DFT results

We ran PBEsol on tetragonal SnGe$_2$Te$_3$ in I4/mmm, no. 139 and found that its lattice constant a is 4.274 Å, its lattice constant c is 18.08 Å, its theoretical density is 6.505 g/cm³, its nearest-neighbor distance averaged over all atoms is 2.940 Å, its shortest Te–neighbor distance in the first coordination shell is 2.899 Å and its distance from Te to its farthest first-shell neighbor is 3.103 Å.
We ran PBEsol on SrCoNO2 in P4/mmm (+0.8% uniaxial strain along [110]) and found that its lattice constant a is 4.007 Å, its lattice constant c is 3.431 Å, its theoretical density is 5.805 g/cm³, its nearest-neighbor distance averaged over all atoms is 2.015 Å, its shortest Co–neighbor distance in the first coordination shell is 1.715 Å and its distance from Co to its farthest first-shell neighbor is 1.715 Å.
We ran PBE on cubic ordered Sn$_{0.5}$Si$_{0.5}$O$_2$ in F$\bar{4}$3m, no. 216 (remark: doubtful) and found that its lattice constant a is 8.179 Å and its avg. NN distance at the Sn site (4 neighbors) is 1.920 Å.
We ran rev-vdW-DF2 on trigonal Ge$_2$BiGaS$_5$ in P3m1, no. 156 (external pressure of 1.5 GPa) and found that its lattice constant a is 3.775 Å, its lattice constant c is 14.99 Å, its theoretical density is 5.244 g/cm³, its nearest-neighbor distance averaged over all atoms is 2.610 Å, its shortest S–neighbor distance in the first coordination shell is 2.426 Å and its distance from S to its farthest first-shell neighbor is 2.962 Å.
We ran PBE on trigonal ordered CrSe$_{0.5}$Te$_{0.5}$ in P$\bar{3}$m1, no. 164 and found that its lattice constant a is 3.943 Å, its lattice constant c is 12.54 Å, its theoretical density is 6.109 g/cm³ and its nearest-neighbor distance averaged over all atoms is 2.754 Å.
We ran r2SCAN on ZrNb3Al2C2 in P3m1 (at 6 GPa) and found that its lattice constant a is 3.113 Å, its lattice constant c is 13.97 Å, its theoretical density is 6.344 g/cm³, its nearest-neighbor distance averaged over all atoms is 2.349 Å, its shortest Al–neighbor distance in the first coordination shell is 2.827 Å and its distance from Al to its farthest first-shell neighbor is 3.113 Å.
We ran PBEsol on tetragonal Cu$_2$ZnHfSe$_4$ in I$\bar{4}$, no. 82 (ε_[001] = +1%, uniaxial) and found that its lattice constant a is 5.599 Å, its lattice constant c is 11.46 Å, its theoretical density is 6.353 g/cm³, its nearest-neighbor distance averaged over all atoms is 2.422 Å, its shortest Se–neighbor distance in the first coordination shell is 2.400 Å and its distance from Se to its farthest first-shell neighbor is 2.525 Å.
When monoclinic Cd$_3$Ga$_2$SnO$_8$ in Cm, no. 8 is calculated with LDA, the lattice constant a is 18.00 Å, the b is 3.316 Å, the lattice constant c is 5.892 Å, the theoretical density is 6.885 g/cm³, the nearest-neighbor distance averaged over all atoms is 2.007 Å and the angle between the a and c axes of the conventional cell is 97.10 deg.
We ran PBEsol on orthorhombic InGaAlSb$_3$ in Imm2, no. 44 and found that its lattice constant a is 4.434 Å, its b is 4.442 Å, its lattice constant c is 18.70 Å, its theoretical density is 5.202 g/cm³, its nearest-neighbor distance averaged over all atoms is 2.690 Å and its shortest Ga–neighbor distance in the first coordination shell is 2.664 Å.
We ran PBE on dysprosium nickel boride (DyNi4B4) in P42/nmc and found that its lattice constant a is 5.042 Å and its lattice constant c is 7.025 Å.
We ran PBEsol on a sheet of VSn$_3$S$_8$ (remark: doubtful) and found that its lattice constant a is 7.172 Å, its nearest-neighbor distance averaged over all atoms is 2.456 Å and its thickness between the outermost atoms is 2.999 Å.
When rhombohedral CrTiSiN in R3m, no. 160 (+1% (0001) biaxial strain) is calculated with PBEsol, the lattice constant a is 2.930 Å, the lattice constant c is 18.54 Å, the theoretical density is 5.130 g/cm³, the nearest-neighbor distance averaged over all atoms is 2.129 Å, the shortest Cr–neighbor distance in the first coordination shell is 1.940 Å and the distance from Cr to its farthest first-shell neighbor is 1.940 Å.
When orthorhombic Ba$_2$SrTi$_3$O$_9$ in Cmmm, no. 65 is calculated with r2SCAN, the lattice constant a is 5.618 Å, the b is 16.84 Å, the lattice constant c is 3.969 Å, the theoretical density is 5.749 g/cm³, the nearest-neighbor distance averaged over all atoms is 2.142 Å and the shortest Ba–neighbor distance in the first coordination shell is 2.806 Å.
We ran PBEsol on orthorhombic Sc$_2$YAlP$_4$ in Pmmm, no. 47 (external pressure of 5 GPa) and found that its lattice constant a is 3.676 Å, its b is 5.303 Å, its lattice constant c is 7.307 Å, its theoretical density is 3.844 g/cm³, its nearest-neighbor distance averaged over all atoms is 2.546 Å and its avg. NN distance at the P site (6 neighbors) is 2.613 Å.
When monoclinic HfTi$_2$SiO$_8$ in Pm, no. 6 (ε_[010] = +1.5%, uniaxial) is calculated with r2SCAN, the lattice constant a is 4.525 Å, the b is 3.008 Å, the lattice constant c is 9.104 Å, the theoretical density is 5.768 g/cm³, the nearest-neighbor distance averaged over all atoms is 1.895 Å and the shortest Si–neighbor distance in the first coordination shell is 1.735 Å.
When hexagonal Sm$_2$V$_{12}$AlSi$_{11}$ in P$\bar{6}$m2, no. 187 is calculated with PBE, the lattice constant a is 5.182 Å and the lattice constant c is 16.76 Å.
When LuScTaNbO8 in P2 is calculated with PBEsol, the lattice constant a is 4.912 Å, the b is 5.673 Å, the lattice constant c is 5.146 Å, the theoretical density is 7.207 g/cm³, the nearest-neighbor distance averaged over all atoms is 1.958 Å and the angle between the a and c axes of the conventional cell is 92.54 deg.
We ran PBEsol on monoclinic ordered TiTa$_{0.5}$Nb$_{0.5}$O$_4$ in Pm, no. 6 and found that its lattice constant a is 4.728 Å, its b is 2.962 Å, its lattice constant c is 9.476 Å, its theoretical density is 6.227 g/cm³, its nearest-neighbor distance averaged over all atoms is 1.968 Å and its angle between the a and c axes of the conventional cell is 90.05 deg.
When LiCoF4 in P21/c is calculated with PBE+U, the lattice constant a is 5.505 Å, the b is 4.741 Å, the lattice constant c is 5.621 Å and the angle between the a and c axes of the conventional cell is 114.6 deg. When LiCoF4 (P21/c) is measured, a = 5.435, b = 4.653, c = 5.539 Å (170 K, neutron powder diffraction, on the paper's own axes).
We ran PBE on tetragonal TaO$_2$F in P4/mmm, no. 123 (ε_[001] = -1.2%, uniaxial) and found that its lattice constant a is 3.889 Å, its lattice constant c is 4.059 Å, its theoretical density is 6.273 g/cm³, its nearest-neighbor distance averaged over all atoms is 1.966 Å, its shortest F–neighbor distance in the first coordination shell is 2.030 Å and its distance from F to its farthest first-shell neighbor is 2.030 Å.
We ran PBEsol on monoclinic ordered Mg$_{0.5}$Zn$_{0.5}$O in Cm, no. 8 and found that its lattice constant a is 11.76 Å, its b is 3.269 Å, its lattice constant c is 7.621 Å, its theoretical density is 4.261 g/cm³, its nearest-neighbor distance averaged over all atoms is 1.969 Å and its angle between the a and c axes of the conventional cell is 103.9 deg.
We ran PBEsol on cubic Li$_3$Zn in Fm$\bar{3}$m, no. 225 and found that its lattice constant a is 6.331 Å, its theoretical density is 2.256 g/cm³ and its nearest-neighbor distance averaged over all atoms is 2.741 Å.
When CoNi3Si4 in R3 is calculated with PBE, the lattice constant a is 6.360 Å, the lattice constant c is 7.727 Å, the theoretical density is 6.393 g/cm³, the nearest-neighbor distance averaged over all atoms is 2.352 Å, the shortest Si–neighbor distance in the first coordination shell is 2.320 Å and the distance from Si to its farthest first-shell neighbor is 2.793 Å.
When tetragonal ScNbO$_4$ in P$\bar{4}$m2, no. 115 (external pressure of 5 GPa) is calculated with PBEsol, the lattice constant a is 3.453 Å, the lattice constant c is 5.084 Å, the theoretical density is 5.530 g/cm³, the nearest-neighbor distance averaged over all atoms is 1.996 Å, the shortest O–neighbor distance in the first coordination shell is 1.960 Å and the distance from O to its farthest first-shell neighbor is 2.031 Å.
We ran PBEsol on tetragonal Ca$_2$BiTaO$_6$ in P4/mmm, no. 123 (external pressure of 12 GPa) and found that its lattice constant a is 4.088 Å, its lattice constant c is 8.151 Å, its theoretical density is 6.900 g/cm³, its nearest-neighbor distance averaged over all atoms is 2.159 Å and its avg. NN distance at the Bi site (6 neighbors) is 2.090 Å.
When hexagonal ordered In$_{0.5}$Ga$_{0.5}$Sb in P6$_3$mc, no. 186 (external pressure of 2 GPa) is calculated with PBEsol, the lattice constant a is 4.196 Å, the lattice constant c is 14.48 Å, the theoretical density is 6.439 g/cm³, the nearest-neighbor distance averaged over all atoms is 2.679 Å and the d$_{avg}$ (Sb site to first-shell neighbours) is 2.733 Å.
We ran PBEsol on orthorhombic ScInGaN$_3$ in Imm2, no. 44 (+1.2% (001) biaxial strain) and found that its lattice constant a is 3.418 Å, its b is 3.429 Å, its lattice constant c is 14.06 Å, its theoretical density is 5.470 g/cm³, its nearest-neighbor distance averaged over all atoms is 2.049 Å and its shortest Ga–neighbor distance in the first coordination shell is 1.994 Å.
When hexagonal CrWN$_2$ in P$\bar{6}$m2, no. 187 (-1% (0001) biaxial strain) is calculated with PBEsol, the lattice constant a is 2.764 Å, the lattice constant c is 5.418 Å, the theoretical density is 12.22 g/cm³, the nearest-neighbor distance averaged over all atoms is 2.078 Å, the shortest Cr–neighbor distance in the first coordination shell is 2.063 Å and the distance from Cr to its farthest first-shell neighbor is 2.063 Å.
When monoclinic BiSbTe$_3$ in P2/m, no. 10 is calculated with PBE+D3(BJ), the lattice constant a is 7.508 Å, the b is 4.325 Å, the lattice constant c is 10.36 Å, the theoretical density is 7.258 g/cm³, the nearest-neighbor distance averaged over all atoms is 3.053 Å and the angle between the a and c axes of the conventional cell is 104.0 deg.
When monoclinic ordered Cs$_{0.5}$Rb$_{0.5}$BiF$_4$ in P2/m, no. 10 (-1% (010) biaxial strain) is calculated with PBEsol, the lattice constant a is 7.171 Å, the b is 4.212 Å, the lattice constant c is 7.797 Å, the theoretical density is 5.842 g/cm³, the nearest-neighbor distance averaged over all atoms is 2.392 Å and the shortest F–neighbor distance in the first coordination shell is 2.225 Å.
We ran r2SCAN on trigonal SnGeSi in P3m1, no. 156 (ε_[11$\bar{2}$0] = -3%, uniaxial) and found that its lattice constant a is 4.169 Å, its lattice constant c is 10.29 Å, its theoretical density is 4.802 g/cm³, its nearest-neighbor distance averaged over all atoms is 2.500 Å, its shortest Ge–neighbor distance in the first coordination shell is 2.407 Å and its distance from Ge to its farthest first-shell neighbor is 2.633 Å.
We ran PBEsol on triclinic CrPt$_2$CoO$_4$ in P$\bar{1}$, no. 2 (+2.4% (010) biaxial strain) and found that its lattice constant a is 2.896 Å, its b is 4.791 Å, its lattice constant c is 6.381 Å, its theoretical density is 11.01 g/cm³, its nearest-neighbor distance averaged over all atoms is 1.953 Å and its shortest Co–neighbor distance in the first coordination shell is 1.925 Å.